First-principles data

| Formula | Symmetry | Case | Functional | Computed maximum bandgap in the neighbourhood of the Fermi energy [eV] | Computed gap between the highest occupied and lowest unoccupied levels [eV] | experiment |
|---|---|---|---|---|---|---|
| Ge2Sb4SeTe7 | #1 | neutral Se-on-Ge antisite (site 2 of 2), supercell of 28 atoms | r²SCAN | 0.208 | 0.208 | - |
| Cr2MoSi6 | #21 | - | PW91 | 0.237 | 0.237 | - |
| SnHfO4 | Cmmm | - | PBE | 2.420 | 2.420 | - |
| MoWS4 | #187 | - | PBE+D3(BJ) | 0.816 | 0.816 | MoWS4 (alloy, P63/mmc): band gap = 1.4 eV (photoluminescence at ambient conditions) |